Simulation summary

We ran HSE06 on rhombohedral Sc3InS6 [R3, rhombohedral] and found that its computed band gap is 2.44 eV.
We ran r2SCAN on tetrataenite (NiFe) and found that its computed band gap is 0.00 eV.
When monoclinic Fe3CoPd2 [P2/m, monoclinic] is calculated with PBEsol, the computed band gap is 0.00 eV.
We ran TM on tetragonal Ti2Co4CuRh [P4/mmm, tetragonal] ((2+2) SL) and found that its computed band gap is 0.00 eV.
When hexagonal CeAuGe [P6_3mc, hexagonal] is calculated with PBEsol, the computed band gap is 0.00 eV.
We ran MN12-SX on Cd2Hg2SeTe3 [P3m1] (2 + 2 superlattice) and found that its computed band gap is 0.44 eV.
We ran HSE06 on hexagonal AgAu6In [P-6m2, hexagonal] and found that its computed band gap is 0.00 eV.
We ran LDA on trigonal Zn2CrWN4 [P3m1, trigonal] ((2+2) SL) and found that its computed band gap is 0.00 eV.
We ran PBEsol on CoRuCuAl2 [P4mm] (1 + 1 superlattice) and found that its computed band gap is 0.00 eV.
When MnNiSe2 [P-4m2] is calculated with HSE06, the computed band gap is 0.00 eV.
We ran TASK on wurtzite-derived Mg2SbN3 and found that its computed band gap is 2.77 eV.
When rhombohedral CdHgC2N4 [R-3m, rhombohedral] ((1+1) SL) is calculated with HSE06, the computed band gap is 2.60 eV.
We ran WC on tetragonal LiLa2AuO2S2 [P-4m2, tetragonal] and found that its computed band gap is 1.46 eV.
When hexagonal FeWP2 [P6_3/mmc, hexagonal] is calculated with PBEsol, the computed band gap is 0.00 eV.
We ran PBEsol on tetragonal CePt4 [I4/mmm, tetragonal] and found that its computed band gap is 0.00 eV.
We ran OFR2 on rhombohedral ScSbIn2O6 [R3, rhombohedral] ((1+1) SL) and found that its computed band gap is 2.15 eV.
We ran HSE06 on trigonal Ag2AlGaS4 [P3m1, trigonal] ((3+3) SL) and found that its computed band gap is 1.76 eV.
When chalcopyrite CuAlS2 [I-42d, tetragonal] is calculated with HSE06, the computed band gap is 3.18 eV. In experiments on it, the band gap is 3.5 eV (optical absorption and thermoreflectance).
We ran r2SCANh on orthorhombic Ba6SnGeO2 [Pmma, orthorhombic] ((2+2) SL) and found that its computed band gap is 0.16 eV.
When tetragonal La2FeRuAl6 [P4/mmm, tetragonal] ((2+2) SL) is calculated with revTPSS, the computed band gap is 0.00 eV.
We ran r2SCAN-L on tetragonal YNi2Si2 [P4/nmm, tetragonal] and found that its computed band gap is 0.00 eV.
We ran HISS on CaRhGeN [P4/nmm] and found that its computed band gap is 0.00 eV.
We ran DD-PBE0 on tetragonal B2AsP [P-4m2, tetragonal] ((2+2) SL) and found that its computed band gap is 1.49 eV.
We ran r2SCAN on Zn2Si [Fm-3m] and found that its computed band gap is 0.00 eV.
When AgGaS2 [P3m1] is calculated with mBJ, the computed band gap is 2.03 eV. Experimentally, AgGaS2 (chalcopyrite, I-42d) has a band gap of 2.7 eV (298 K).
When Cs2HfF4Br2 [C2/m] is calculated with rSCAN, the computed band gap is 5.56 eV.
When Nb3Te [Pm-3n] is calculated with PBEsol, the computed band gap is 0.00 eV. In the lab, it shows a band gap of 0 eV (A15, a metal, no gap).
When orthorhombic Hf2ZrScNb4 [Cmm2, orthorhombic] ((1+1) SL) is calculated with HSE06, the computed band gap is 0.00 eV.
When orthorhombic ZrGeO4 [Cmmm, orthorhombic] is calculated with HSE06, the computed band gap is 3.13 eV.
When hexagonal SrO [P6_3/mmc, hexagonal] is calculated with r2SCAN, the computed band gap is 3.54 eV. Experimentally, SrO (Fm-3m) has a band gap of 5.7 eV.
When orthorhombic Fe2CoNi2Ir7 [Cmmm, orthorhombic] ((1+1) SL) is calculated with HSEsol, the computed band gap is 0.00 eV.
When triclinic Li3AgH4Se2S2 [P1, triclinic] ((1+1) SL) is calculated with LMBJ, the computed band gap is 3.76 eV.